Simulation summary

B3LYP gives alpha-quartz GeO2 (P3121) a lattice constant a of 5.129 Å and a lattice constant c of 5.748 Å. As measured, it has a = 4.984, c = 5.648 Å (α-quartz type).

rev-vdW-DF2 gives monoclinic Ba3Ta2Se9 (P21/c, #14) a lattice constant a of 7.332 Å, a lattice constant b of 12.376 Å, a lattice constant c of 17.573 Å and a cell angle β of 97.33 degrees. In the lab, Ba3Ta2Se9 (P21/c) shows a = 7.358, b = 12.374, c = 17.593 Å (monoclinic Ba3TM2Se9 type, 273 K, single-crystal XRD, on the paper's own axes).

vdW-DF2 gives rock-salt hafnium mononitride a lattice constant a of 4.632 Å. Experimentally, it has a = 4.525 Å (rock-salt).

RPBE predicts that EuO (Fm-3m) has a lattice constant a of 5.134 Å. When it is measured, a = 5.16 Å (B1 (NaCl)).

RPBE gives WOCl4 (I4) (remark: it relaxed far from the starting structure) a lattice constant a of 9.506 Å and a lattice constant c of 5.594 Å. In experiments on it, a = 8.48, c = 3.99 Å.

optB86b-vdW gives α-tungsten disilicide a lattice constant a of 3.223 Å and a lattice constant c of 7.853 Å. In the lab, WSi2 (I4/mmm) shows a = 3.211 Å.

PBE+D3 predicts that orthorhombic Ba3Er2P4S16 (Pbcn, #60) has a lattice constant a of 18.931 Å, a lattice constant b of 10.171 Å and a lattice constant c of 12.491 Å. Experiment gives Ba3Er2P4S16 (Pbcn) a = 19.078, b = 10.241, c = 12.568 Å (293 K, diffraction, on the paper's own axes).

r2SCAN meta-GGA gives pseudo-hollandite TlCr5Se8 a lattice constant a of 18.949 Å, a lattice constant b of 3.665 Å, a lattice constant c of 9.089 Å and a cell angle β of 105.32 degrees. Experimentally, it has a = 18.699, b = 3.594, c = 8.942 Å (diffraction, on the paper's own axes).

DFT (PBE) gives phenakite-type lithium tetrafluoroberyllate a lattice constant a of 13.487 Å and a lattice constant c of 9.008 Å. Experimentally, it has a = 13.281, c = 8.888 Å (X-ray diffraction).

revPBE+D3 predicts that hexagonal LaCu2 (P6/mmm, #191) has a lattice constant a of 4.299 Å and a lattice constant c of 3.626 Å. Experiment gives LaCu2 (P6/mmm) a = 4.345, c = 3.819 Å (diffraction).

r2SCANh predicts that ReSi (P213) has a lattice constant a of 4.755 Å. Experiment gives it a = 4.775 Å (powder).

BLYP gives ureyite (NaCrSi2O6) a lattice constant a of 9.806 Å, a lattice constant b of 8.866 Å, a lattice constant c of 5.382 Å and a cell angle β of 108.13 degrees. Experiment gives it a = 9.567, b = 8.695, c = 5.263 Å (10 K, neutron powder diffraction, on the paper's own axes).

SCAN gives orthorhombic sodium metasilicate (Cmc21, #36) a lattice constant a of 10.466 Å, a lattice constant b of 6.032 Å and a lattice constant c of 4.767 Å. As measured, Na2SiO3 (Cmc21) has a = 10.43, b = 6.02, c = 4.81 Å (diffraction, on the paper's own axes).

B3LYP predicts that tetragonal barium copper sulfur fluoride (P4/nmm, #129) has a lattice constant a of 4.187 Å and a lattice constant c of 9.218 Å. As measured, it has a = 4.123, c = 9.033 Å.

B3LYP predicts that Ba2GdInTe5 (Cmc21) has a lattice constant a of 4.639 Å, a lattice constant b of 21.118 Å and a lattice constant c of 14.620 Å. In experiments on it, a = 4.501, b = 20.064, c = 14.078 Å (153 K, diffraction, on the paper's own axes).

r2SCANh gives orthorhombic zinc germanium nitride (Pna21, #33) a lattice constant a of 5.435 Å, a lattice constant b of 6.415 Å and a lattice constant c of 5.173 Å. Experimentally, ZnGeN2 (Pna21) has a = 6.45, b = 5.462, c = 5.193 Å (ordered orthorhombic, wurtzite-derived, powder X-ray diffraction, on the paper's own axes).

r2SCAN meta-GGA gives delafossite cuprous chromite a lattice constant a of 2.959 Å and a lattice constant c of 17.124 Å. In experiments on CuCrO2 (R-3m), a = 2.948, c = 17.033 Å (mcconnellite).

BLYP gives NdVO4 (I41/amd) a lattice constant a of 7.493 Å and a lattice constant c of 6.534 Å. Measurements on it find a = 7.331, c = 6.436 Å (zircon, powder XRD Rietveld).

r2SCAN meta-GGA predicts that γ-nickel(II) orthosilicate has a lattice constant a of 8.042 Å. Experiment gives Ni2SiO4 (Fd-3m) a = 8.044 Å (single crystal, 296 K, single-crystal X-ray diffraction at 23 C).

HSE06 hybrid DFT predicts that orthorhombic lithium gallium sulfide has a lattice constant a of 6.560 Å, a lattice constant b of 7.881 Å and a lattice constant c of 6.237 Å. In the lab, it shows a = 6.519, b = 7.872, c = 6.238 Å (diffraction, on the paper's own axes).

r2SCAN meta-GGA gives C15 ZrFe2 a lattice constant a of 7.101 Å. As measured, it has a = 7.04 Å (MgCu2 type (C15)).

BEEF-vdW gives orthorhombic CsDyZnTe3 (Cmcm, #63) a lattice constant a of 4.470 Å, a lattice constant b of 17.388 Å and a lattice constant c of 11.803 Å. When it is measured, a = 4.384, b = 16.709, c = 11.619 Å (153 K, diffraction, on the paper's own axes).

RPBE predicts that rhombohedral antimony tritelluride (remark: it relaxed far from the starting structure) has a lattice constant a of 4.369 Å and a lattice constant c of 39.005 Å. When Sb2Te3 (R-3m) is measured, a = 4.264, c = 30.458 Å (tetradymite, 298 K).

HSEsol gives monoclinic Li2In2GeSe6 (Cc, #9) a lattice constant a of 12.690 Å, a lattice constant b of 7.449 Å, a lattice constant c of 12.626 Å and a cell angle β of 109.91 degrees. Measurements on Li2In2GeSe6 (Cc) find a = 12.723, b = 7.453, c = 12.67 Å (single crystal, 296 K, single-crystal diffraction, on the paper's own axes).